- (110)-oriented B2 YAu surface [Pm-3m, No. 221], film thickness 12.7 Å: PET-OMAD-S (machine-learned potential) specific surface energy 0.94 J/m^2
- rock-salt RbH [Fm-3m]: B3LYP calculated E_gap 4.41 eV [lab value: optical gap = 4.91 eV (at an unstated temperature, by optical transmission)]